Simulation summary

With r2SCAN, we obtain for CrSe$_{2}$ [P-3m1, no. 164] (+3% (0001) biaxial strain, out-of-plane dimension fixed) an electronic DOS in a window of about ±0.2 eV centered on the Fermi energy of 0.520 states/eV per atom, an avg. Fermi velocity v$_{F}$ of 4.580 10⁵ m/s, a spin polarisation in the vicinity of the Fermi level of 47.27 % and a largest local spin magnetic moment μ$_{spin}$ of 2.914 μB.
Calculations on Cu$_{2}$PbTiSe$_{4}$ [I-4, no. 82] with PBE yield an atomic volume of 25.7 Å^3/atom.
With PET-MAD-S 1.6 (machine-learned potential), we obtain for delafossite CuInO$_{2}$ (biaxial ε$_{∥}$ = +1.6%, (10-10) plane) an atomic volume of 13.9 Å^3/atom. When unstrained CuInO2 (R-3m) is measured, the volume is 13.60 Å³/atom (diffraction).
With r2SCAN, we obtain for TaC [P6$_{3}$/mmc, no. 194] an electronic DOS in a window of about ±0.2 eV centered on the Fermi energy of 0.404 states/eV per atom and an avg. Fermi velocity v$_{F}$ of 6.598 10⁵ m/s.
With HSE06@PBE, we obtain for WSSe [Pm] a calculated E$_{gap}$ of 1.29 eV. Experimentally, WSSe (P3m1) has an optical gap of 1.89 eV (film, 1 layer, 4 K, reflectance contrast and photoluminescence).
Calculations on Si [P63/mmc] with PET-OMAD-S (machine-learned potential) yield an atomic volume of 14.0 Å^3/atom. In experiments on Si (Fd-3m), the volume is 20.02 Å³/atom (300 K, diffraction).
With PET-OMat-S (machine-learned potential), we obtain for GaAl$_{2}$As$_{3}$ [Cmcm, no. 63] an E$_{f}$ of -0.14 eV/atom.
With HSE03, we obtain for Mg$_{2}$LuTaO$_{6}$ [P4/mmm, no. 123] a calculated E$_{gap}$ of 1.59 eV.
With LAK, we obtain for HfZr$_{2}$Ti$_{2}$N$_{5}$ [R3m, no. 160] (biaxial ε$_{∥}$ = +0.75%, (0001) plane) an electronic DOS in a window of about ±0.2 eV centered on the Fermi energy of 0.368 states/eV per atom.
With PET-MAD-S 1.6 (machine-learned potential), we obtain for B2 RuSi an atomic volume of 12.4 Å^3/atom.
Calculations on Sn$_{4}$SSe$_{2}$Te [Pm, no. 6] with LDA yield an E$_{f}$ of -0.35 eV/atom.
Calculations on InGa2P3 [P3m1] (-1.2% biaxial strain in the (11-20) plane) with PBE yield a lowest zone-center optical phonon frequency (negative if imaginary) of 55.37 1/cm.
Calculations on TiN (under uniaxial strain of +2% in the [001] direction, other dimensions fixed) with PBEsol yield an average distance from each atom to its closest neighbor of 2.103 Å, a smallest first-neighbour distance of titanium of 2.103 Å and a maximum first-shell Ti–neighbour separation r$_{max}$ of 2.145 Å.
With GFN1-xTB (tight binding), we obtain for B$_{5}$NP$_{4}$ [Cm, no. 8] (-2% [010] uniaxial strain) an atomic volume of 10.5 Å^3/atom.
With EAM (force field), we obtain for Co$_{5}$Ag$_{2}$Cu [P3m1, no. 156] (biaxial ε$_{∥}$ = -0.75%, (0001) plane) an atomic volume of 12.8 Å^3/atom.
With PBEsol, we obtain for Ba3ZrHf2O9 [P4/mmm] an atomic volume of 14.4 Å^3/atom.